Computed values

RbBaBi (P63/mmc) by r²SCAN+rVV10 -> formation enthalpy -0.93 eV per atom
LaCrOS$_{2}$ (Pnma) by DFT-PBE -> formation enthalpy -1.94 eV per atom
UWCN (Pnma) by DFT (r2SCAN) -> formation enthalpy -0.83 eV per atom
SrPbO$_{2}$ (C2/c) by DFT (r2SCAN) -> formation enthalpy -2.08 eV per atom
ZrPtSi (Pnma) by DFT-PBE -> formation enthalpy -1.17 eV per atom
Cs$_{3}$Hg$_{4}$F$_{12}$ (P4/mmm) by DFT (r2SCAN) -> formation enthalpy -2.00 eV per atom
1:2 ordered perovskite Ba$_{3}$ZnTa$_{2}$O$_{9}$ by hybrid DFT (HSE06) -> formation enthalpy -2.92 eV per atom
ScCo2B2 (I4/mmm) by DFT (r2SCAN) -> formation enthalpy -0.56 eV per atom
ZrTiC$_{2}$ (P6$_{3}$/mmc) by DFT (r2SCAN) -> formation enthalpy -0.84 eV per atom
NaSrBiF$_{6}$ (P3) by hybrid DFT (HSE06) -> formation enthalpy -3.10 eV per atom
CrPt$_{5}$As (P4/mmm) by DFT-PBE -> formation enthalpy -0.23 eV per atom
Cs$_{2}$Si$_{2}$S$_{5}$ (C2) by r²SCAN+rVV10 -> formation enthalpy -1.14 eV per atom
LiAlW2O8 (P2) by DFT (r2SCAN) -> formation enthalpy -2.51 eV per atom
Rh6Sn4B (P-6m2) by DFT (r2SCAN) -> formation enthalpy -0.29 eV per atom
Tl$_{2}$MoCl$_{5}$ (I4/mcm) by r²SCAN+U+rVV10 -> formation enthalpy -1.04 eV per atom
Bi2TeSe2 (P3m1) by r²SCAN+rVV10 -> formation enthalpy -0.37 eV per atom [measured: Bi2TeSe2 (R-3m): formation enthalpy = -128 kJ/mol]
SrCo$_{2}$H$_{6}$ (Pmma) by DFT (r2SCAN) -> formation enthalpy -0.26 eV per atom
FrCoFeO$_{4}$ (F-43m) by r²SCAN+U -> formation enthalpy -1.39 eV per atom
Ca$_{3}$AlP$_{3}$ (Pnma) by r²SCAN+rVV10 -> formation enthalpy -1.28 eV per atom
Li$_{4}$FeNiSi$_{6}$ (P-3m1), ISPIN = 1 by DFT (r2SCAN) -> formation enthalpy -0.26 eV per atom
AgSnTe2 (I41/amd) by DFT-PBE -> formation enthalpy -0.14 eV per atom
Cs$_{2}$O (Pnnm) by DFT-PBE -> formation enthalpy -0.91 eV per atom [measured: Cs2O (R-3m): formation enthalpy = -345.9 kJ/mol (298 K, thermochemical tables)]
CrOF$_{2}$ (P3$_{1}$12) by DFT-PBE -> formation enthalpy -2.23 eV per atom
RbSnP (P6$_{3}$mc) by HSEsol -> formation enthalpy -0.37 eV per atom